At the DFT (PBEsol) level, fluorite-type Al2Pt (-1% (001) biaxial strain) shows a mean atomic volume of 17 Å^3/atom. Experiment gives unstrained Al2Pt (Fm-3m) a volume of 17.20 Å³/atom (diffraction).
According to PET-MAD-S 1.6 (machine-learned potential), trigonal Ag9InSnBi intermetallic (P3m1, trigonal) (+2% (0001) biaxial strain) has a mean atomic volume of 20 Å^3/atom.
At the DFT (PBEsol) level, monoclinic hafnium titanium vanadium sulfide (HfTi2VS8) (P2/m, monoclinic) shows a mean atomic volume of 18 Å^3/atom.
At the GFN1-xTB (tight binding) level, monoclinic ordered Si0.5Ge0.5 (Cm, monoclinic) shows a mean atomic volume of 23 Å^3/atom.